Computed values

| crystal | symmetry | case | theory | volume per atom [A^3/atom] | observed |
|---|---|---|---|---|---|
| In5Pd | P4/mmm | - | r2SCAN | 25 | - |
| NiCo3 | P-6m2 | at 4 GPa | SevenNet-0 (machine-learned potential) | 10 | - |
| InGa3PAs3 | Pmm2 | - | PET-MAD-S 1.6 (machine-learned potential) | 23 | - |
| Ga2Pt2La | P4/nmm | - | PET-OMAD-S (machine-learned potential) | 19 | - |
| CuAgNiCo | Pmm2 | +0.5% uniaxial deformation along [001] | EAM (force field) | 13 | - |
| cadmium stannate | Fddd | - | MACE-MPA-0 (machine-learned potential) | 15 | Cd2SnO4 (Pbam): volume 12.51 Å³/atom (diffraction) |
| HfNb2MoC4 | C2/m | -0.75% uniaxial strain along [001] | MS-PBEl | 11 | - |
| Ir4Fe11Mn | Pm-3m | (001) biaxial strain, ε = -0.8% | PET-OMat-S (machine-learned potential) | 13 | - |
| magnesium chloride | Fm-3m | - | r2SCAN+D3(BJ) | 21 | MgCl2 (P-3m1): volume 22.68 Å³/atom (diffraction) |
| perovskite potassium nickel trifluoride | - | - | PBEsol | 13 | - |
| Ni12AlP3 | P4/mmm | at 6 GPa | HISS | 10 | - |
| Co3Pu | R-3m | - | PET-OMat-S (machine-learned potential) | 14 | - |
| CoTa2 | I4/mcm | +3% uniaxial deformation along [110] | r2SCAN | 15 | unstrained CoTa2 (I4/mcm): volume 15.49 Å³/atom (diffraction) |
| barium chromate | I41/a | at 2.5 GPa | PBEsol | 15 | BaCrO4 (Pnma) at ambient pressure: volume 15.38 Å³/atom (diffraction) |
| Cs4Ag2PAs | Amm2 | - | r2SCAN | 36 | - |
| KAgC2N2 | R-3m | -2% uniaxial strain along [1-100] | PET-OMAD-S (machine-learned potential) | 23 | unstrained KAgC2N2 (P-31c): volume 23.02 Å³/atom (diffraction) |